Computed values

ilmenite-type ZnSnO3 [R-3]
functional: HSE
remark: without LO-TO splitting
highest phonon wavenumber at q = 0 (without LO–TO splitting): 646 cm-1

As4Se5 [P21/m, no. 11], pressure: 6 GPa
functional: MACE-MPA-0+D3(BJ) (machine-learned potential)
remark: without LO-TO splitting
highest phonon wavenumber at q = 0 (without LO–TO splitting): 246 cm-1

CaYPt2 [P4/mmm, no. 123], +1.5% strain along [001], no Poisson relaxation
functional: LDA
remark: without LO-TO splitting
highest phonon wavenumber at q = 0 (without LO–TO splitting): 239 cm-1

Pd3Si2 [R-3m, no. 166], (0001) in-plane biaxial strain of +1.2%
functional: r²SCAN
remark: without LO-TO splitting
highest phonon wavenumber at q = 0 (without LO–TO splitting): 377 cm-1

diamond cubic silicon [Fd-3m, no. 227]
functional: r²SCAN
remark: without LO-TO splitting
highest phonon wavenumber at q = 0 (without LO–TO splitting): 518 cm-1
observed: highest zone-centre phonon 520.2 cm⁻¹ (diamond, single crystal, 298 K, Raman scattering)

MgO (magnesia) [P3m1, no. 156], under +1.2% shear between [1-100] and [11-20]
functional: r²SCAN
remark: without LO-TO splitting
highest phonon wavenumber at q = 0 (without LO–TO splitting): 685 cm-1
observed: unstrained MgO (rocksalt, Fm-3m): highest zone-centre phonon 396 cm⁻¹ (single crystal, 300 K, infrared spectroscopic ellipsometry)

TiSb2Rh9 [P-3m1, no. 164]
functional: PET-OMAD-S (machine-learned potential)
remark: without LO-TO splitting
highest phonon wavenumber at q = 0 (without LO–TO splitting): 232 cm-1

AgAlSe2 (silver aluminium selenide) [P3m1, no. 156], uniaxial [1-100] strain of +0.5%
functional: r²SCAN
remark: without LO-TO splitting
highest phonon wavenumber at q = 0 (without LO–TO splitting): 362 cm-1